First-principles data

[r2SCAN, from the Fermi surface] tetragonal Cd5RuSc4 [P4/m]: mean plasma frequency = 3.58 eV
[DFT (r2SCAN)] cubic Al4YCa [F-43m]: formation energy = -0.45 eV/atom
[DFT (r2SCAN)] Al2SiO5 [Pnnm]: volume = 10.7 Å³/atom; vs lab value: volume 10.70 Å³/atom (298 K, diffraction)
[r2SCAN+rVV10] rhombohedral zinc metasilicate [R-3]: volume = 14.2 Å³/atom; vs lab value: ZnSiO3 (C2/c): volume 11.05 Å³/atom (diffraction)
[DFT (PBEsol)] LiBH4 [Cmc21]: computed least direct gap = 6.55 eV
[DFT (r2SCAN)] hexagonal SnNb3CsSb4 [P6/mmm]: density = 6.10 g/cm³, energy above competing phases = 2 meV/atom, cohesive energy = 4.10 eV/atom, states at Fermi level = 0.25 per eV per atom
[r2SCAN+rVV10] cubic LiTe7 [Pm-3m]: density = 6.16 g/cm³, cohesive energy = 2.57 eV/atom, states at Fermi level = 0.399 per eV per atom
[DFT (r2SCAN)] cubic ZnHg2Tm [Fm-3m]: density = 12.75 g/cm³, energy above competing phases = 49 meV/atom, states at Fermi level = 0.29 per eV per atom